Calculated properties

GaSi2Zr2 [C2/c] was studied in LDA (remark: doubtful: it includes the strain energy of another functional's geometry), where its formation energy from the elements equals -0.76 eV atom⁻¹. Within PET-OMAD-S (machine-learned potential), Ti2GaGe3 [Amm2] (+2.4% biaxial strain in the (001) plane) is found to have a volume per atom of 16.0 A^3/atom. Within r2SCAN, Al3As8Ga5 [Amm2] is found to have a formation energy from the elements of -0.52 eV atom⁻¹. LaTi2Al4 [I4/mmm] was studied in PBEsol, where its frequency of the lowest Γ-point optical mode (negative values denote imaginary frequencies) equals 105.9 cm^-1. NbV4 [R-3m] (P = 12 GPa) was studied in HSE06, where its volume per atom equals 13.3 A^3/atom. Within MACE-MPA-0 (machine-learned potential), Au2LaY2Zn [I4mm] is found to have a transverse sound velocity v_t of the polycrystalline aggregate of 1.522 km/s and an elastic Debye temperature θ_D of 175.3 K. Within HSE06, thallium gallium telluride [P3m1] is found to have a computed E_g (direct) of 0.326 eV. Within r2SCAN, Ti3Ru4Pt [Pmmm] is found to have a volume per atom of 14.5 A^3/atom. Within MACE-MPA-0 (machine-learned potential), CuIr3 [R-3m] (remark: without LO-TO splitting) is found to have an ω_max(Γ) of 216 cm^-1. Within PBEsol, AlIrRhZn [F-43m] ((110) plane strained biaxially by -2.4%) is found to have a frequency of the lowest Γ-point optical mode (negative values denote imaginary frequencies) of 174.3 cm^-1. As4BGa2In [R3m] ((0001) plane strained biaxially by -1.6%) was studied in HISS (remark: doubtful), where its computed E_g equals 0.49 eV. Ag2AuF6Ga [C2/m] was studied in LDA (remark: doubtful: it includes the strain energy of another functional's geometry), where its formation energy from the elements equals -1.64 eV atom⁻¹. Within HSE06, Cu4LaZn [F-43m] is found to have a polycrystalline Poisson's ratio ν (Hill average) of 0.337, a longitudinal wave velocity of the polycrystalline aggregate of 4.051 km/s, a transverse sound velocity v_t of the polycrystalline aggregate of 2.007 km/s and an elastic Debye temperature θ_D of 264.8 K. Within MACE-MPA-0 (machine-learned potential), RuAsTe [P21/c] (+1.8% shear strain between [100] and [010]) (remark: without LO-TO splitting) is found to have an ω_max(Γ) of 276 cm^-1. Cu5Ge [R32] was studied in SevenNet-0 (machine-learned potential), where its compression modulus equals 126 GPa. As2BaCrNi [I-4m2] ((100) plane strained biaxially by +2.4%) was studied in r2SCAN (remark: doubtful), where its computed E_g equals 0.00 eV. C6HfSi5 [R3] was studied in r2SCAN (remark: without LO-TO splitting), where its ω_max(Γ) equals 890 cm^-1. Sr6Si2N [Fm-3m] was studied in PET-OMAD-S (machine-learned potential) (remark: without LO-TO splitting), where its ω_max(Γ) equals 389 cm^-1. Pd3Ti2 [C2/m] was studied in PBEsol, where its volume per atom equals 14.9 A^3/atom. Measurements on Pd3Ti2 (Cmcm) find a volume of 15.33 Å³/atom (diffraction). Cd2Se5Sn4Te [P3m1] (fixed Pb2Sn4Se5Te cell) was studied in r2SCAN, where its mean nearest-neighbour (NN) spacing equals 2.858 Å and its Cd-site bond length averaged over the 6 nearest neighbours equals 3.028 Å. Within HSE06, LiTlCl2 [Cmcm] is found to have a transverse sound velocity v_t of the polycrystalline aggregate of 1.316 km/s and an elastic Debye temperature θ_D of 147.6 K. Within HISS, C5GeSn2 [Pm] is found to have a computed E_g of 0.00 eV. Within PBEsol+DMFT, RhAgCu4 [P4/mmm] is found to have a largest paramagnetic-state d-shell local moment at long times of 0.206 μB, a highest instantaneous on-site magnetic moment of the d electrons of 1.169 μB and a ratio of the quasiparticle effective mass to the band mass of 1.193. CaO6Pb2Pt [Cmmm] (+3% uniaxial strain parallel to [100]) was studied in MACE-MPA-0 (machine-learned potential) (remark: without LO-TO splitting), where its ω_max(Γ) equals 525 cm^-1. niobium dioxide [Pa-3] was studied in SCAN, where its DOS within ~0.4 eV of E_F equals 0.791 states/eV per atom. Within LDA, B2MoTi2 [P4/mbm] is found to have a DOS within ~0.2 eV of E_F of 0.490 states/eV per atom. Within PBEsol, Nb4SSe3 [P-6m2] is found to have a DOS within ~0.4 eV of E_F of 0.587 states/eV per atom, a Voigt–Reuss–Hill shear modulus of 90.29 GPa, a polycrystalline Young's modulus (Hill) of 228.3 GPa, a c11 of 242.1 GPa, a c12 of 101.3 GPa and a c13 of 118.1 GPa. AsAuLi2 [P63/mmc] was studied in HSE06, where its frequency of the lowest Γ-point optical mode (negative values denote imaginary frequencies) equals 18.03 cm^-1. Mo2PtTi3 [P4/mmm] was studied in EAM (force field), where its volume per atom equals 16.4 A^3/atom. Within PBEsol, Cs3BO3 [P63/m] is found to have a frequency of the lowest Γ-point optical mode (negative values denote imaginary frequencies) of 30.04 cm^-1. BaBi2S4 [Cmcm] was studied in r2SCAN, where its computed E_g equals 1.22 eV. Ba2Cu2HfS4Se [C2/m] was studied in LDA (remark: doubtful: it includes the strain energy of another functional's geometry), where its formation energy from the elements equals -1.51 eV atom⁻¹.